Calculated properties

formula & space group & method & remark & result & experiment \\
\hline
tetragonal Pb$_{2}$Pd & I4/mcm, No. 140 & r2SCAN+D4 & - & formation enthalpy -0.22 eV atom⁻¹ & - \\
GdN & Fm-3m & vdW-DF2 & in its own antiferromagnetic order & magnetic moment 0.00 μ_B/atom & saturation moment per atom 3.5 μB \\
Cr3Ir & Pm-3n & LAK & - & Cr spin moment 2.47 μB & - \\
hexagonal In$_{3}$Lu$_{5}$ & P6$_{3}$/mcm, No. 193 & vdW-DF-cx & - & volume per atom 26.0 A^3/atom & - \\
chalcopyrite CuGaTe2 & I-42d & vdW-DF-cx & - & B$_{0}$ 54 GPa & bulk modulus 44 GPa (chalcopyrite) \\
cubic Ba$_{4}$NaSb$_{3}$O$_{12}$ & Im-3m, No. 229 & r2SCAN+D4 & - & volume per atom 14.2 A^3/atom & volume 14.18 Å³/atom (298 K, diffraction) \\
C14 Mn$_{2}$Hf & P6$_{3}$/mmc, No. 194 & r2SCAN+D3 & - & Hf spin moment 0.21 μB; Mn spin moment 3.10 μB & - \\
CeNi2Al3 & P6/mmm & PBEsol & - & Ce spin moment 0.00 μB & - \\
cubic NbKO$_{3}$ & - & BLYP & - & formation enthalpy -2.65 eV atom⁻¹ & NbKO3 (orthorhombic perovskite, Amm2): formation enthalpy -1336 kJ/mol, or -2.769 eV/atom (powder, 298 K, oxide melt solution calorimetry with thermochemical cycle) \\
half-Heusler MnNiSb & F-43m & rev-vdW-DF2 & - & magnetic moment 1.33 μ_B/atom & saturation moment per atom 1.33 μB (C1_b half-Heusler) \\
cyanospinel K$_{2}$HgC$_{4}$N$_{4}$ & - & MS2 & - & single-crystal elastic constant C33 22.1 GPa; single-crystal elastic constant C44 2.5 GPa; single-crystal elastic constant C66 2.5 GPa & - \\
orthorhombic ThSi & Pnma, No. 62 & revTPSS & - & volume per atom 23.7 A^3/atom & volume 24.08 Å³/atom (diffraction) \\